Simulation summary

compound; symmetry; functional; atomic volume [Å3/atom]; measured
BaV2As2; I4/mmm, No. 139; r2SCAN; 22.2; -
SrCu4P2; P42/mnm, No. 136; r2SCAN; 15.0; -
C3H9Cl4SSb; C2/c; r2SCAN+rVV10; 14.2; volume 14.96 Å³/atom (293 K, diffraction)
Mg2Ir5BeB2; P4/mbm, No. 127; r2SCAN; 12.2; -
Sr2CuNpS5; Cmc21, No. 36; r2SCAN; 23.5; -
RbTaV2O8; Pnma, No. 62; r2SCAN; 15.8; -
Mn2NiPd6; Fmmm, No. 69; r2SCAN; 14.4; -
YTiFe4; F-43m, No. 216; r2SCAN; 15.1; -
RbScP2S7; C2; r2SCAN+rVV10; 24.8; -
C15H8Br2O3; P-1, No. 2; r2SCAN+rVV10; 11.6; -
Ba3Zn4Al2; C2/m; r2SCAN; 28.1; -
C4H5N3BrCl; P-1, No. 2; r2SCAN+rVV10; 11.6; volume 11.97 Å³/atom (158 K, diffraction)
Cr2Rh6Ir; C2/m; r2SCAN; 13.7; -
Ba2RhAgIn6; P-3m1, No. 164; r2SCAN; 27.4; -
Ga3Al2; Fdd2; r2SCAN; 17.4; -
NiOF3; P-1; r2SCAN+U+rVV10; 11.8; -